Calculated properties

Crystal & Space group & System & Theory & Remark & Result & experiment \\
\hline
CaI6Pb2 & P3m1 & - & HSE06@PBE & - & calculated smallest direct gap 3.020 eV & - \\
SnTe2Zn & P-4m2 & - & DFT (PBEsol) & - & formation energy -0.1 eV/atom & - \\
Co3NiSi8 & C2/m & -1% uniaxial strain along [100] & DFT (PBE) & - & density of states within about 0.4 eV of the Fermi level 0.276 states/eV per atom; energy relative to the unstrained cell 1.025 meV/atom; uniaxial stress, positive in tension -2.275 GPa & - \\
B1 CHf & - & -2.4% biaxial strain in the (001) plane & PET-OMat-S (machine-learned potential) & without LO-TO splitting & highest zone-center phonon frequency 452 cm-1 & - \\
cubic BiFeO3 & - & - & PBEsol+U & - & density of states within about 0.2 eV of the Fermi level 0.044 states/eV per atom; spin polarisation near the Fermi level 71.67 %; largest spin moment on one atom 4.508 μB & BiFeO3 (rhombohedrally distorted perovskite, R3c): ordered moment = 4.11 μB (single crystal, for Fe) \\
FePt2Cu & P4/mmm & - & MACE-MPA-0 (machine-learned potential) & not the ground state & formation energy -0.2 eV/atom & - \\
C4GePb5 & P3m1 & - & SCAN & - & density of states within about 0.2 eV of the Fermi level 0.209 states/eV per atom & - \\
Mo4Te3 & R-3m & - & optB88-vdW & - & calculated band gap 0.0 eV & - \\
CaFeNbO6Sr & F-43m & - & DFT (r2SCAN) & - & density of states within about 0.2 eV of the Fermi level 0.552 states/eV per atom; spin polarisation near the Fermi level -52.48 %; largest spin moment on one atom 1.847 μB & - \\
AlN3ScY & P3m1 & - & DFT (PBE) & - & hole mass (harmonic mean over directions) 2.152 m_e & - \\
CuInAsCl & I212121 & +2.4% biaxial strain in the (001) plane & PET-MAD-S 1.6 (machine-learned potential) & - & energy relative to the unstrained cell 4.157 meV/atom; mean in-plane stress, positive in tension 1.136 GPa & - \\
Al3Sn & I4/mmm & - & DFT (PBEsol) & - & volume 19 Å³/atom & - \\
Pt & Fm-3m & - & DFT (r2SCAN) & - & volume 15 Å³/atom & volume = 15.08 Å³/atom (diffraction) \\
Sr2ZrTiO6 & Pmm2 & - & DFT (PBE) & - & volume 14 Å³/atom & - \\
BaPbSn2O6 & Amm2 & -0.8% biaxial strain in the (001) plane & HSE06@PBE & - & calculated band gap 2.4 eV & - \\
Fe3CoNi8 & P2/m & +3% biaxial strain in the (010) plane & MEAM (force field) & - & energy relative to the unstrained cell 16.42 meV/atom; mean in-plane stress, positive in tension 7.452 GPa & - \\